Compound	Space group	System	Method	Remark	Result	observed
Zn2SnGeO6	R3	-	LDA	-	computed band gap 1.08 eV	-
body-centered cubic Sn	-	-	PBE+D2	-	cell volume per atom 27.6 Å³/atom	Sn (I41/amd): volume 27.06 Å³/atom (298 K, diffraction)
Sr3MnGaO6	C2/c	-	PBE+U	-	E_form -2.70 eV atom⁻¹	-
Na2AuNbO4	P-6m2	-	PBE	-	computed band gap 0.00 eV	-
NiPS3	C2/m	(001) plane strained biaxially by -1%	r²SCAN+rVV10	doubtful	conduction-band effective mass 1.73 m_e	-
MgCr7O12	Im-3	-	PBE+U	-	magnetic moment 1.00 μ_B/atom	-
ZnCu3O4	I4mm	on the lattice of ZnSn3O4	PBE+D3(BJ)	-	softest optical mode frequency at q = 0 (negative if unstable) 84.42 cm-1	-
Y5Fe2Co3Ge	Cmcm	-	PBE	-	largest on-site spin moment 1.570 μB	-
GaAl3N4	P-43m	-	SCAN	-	cell volume per atom 10.7 Å³/atom	-
TiSiC2	Cm	-	PBEsol	-	E_form -0.08 eV atom⁻¹	-
cubic ReO3	-	-	PBEsol	-	Fermi velocity averaged over the Fermi surface 8.624 10⁵ m/s; isotropic shear modulus μ (Hill approximation) 129.8 GPa; Young's modulus (Voigt–Reuss–Hill average) 333.7 GPa; C11 659.3 GPa; C12 58.67 GPa; C44 68.14 GPa	shear modulus 110.4 GPa (cubic, 300 K, Hill average from single-crystal elastic constants, ultrasonic pulse), C11 570 GPa (ReO3 type, single crystal, 303 K, free vibration resonance), C12 7 GPa (ReO3 type, single crystal, 303 K, free vibration resonance), C44 68 GPa (ReO3 type, single crystal, 303 K, free vibration resonance)
AlB3N4	C2/m	(001) plane strained biaxially by +1%	PBE0@PBE	-	computed Eg (direct) 4.895 eV	-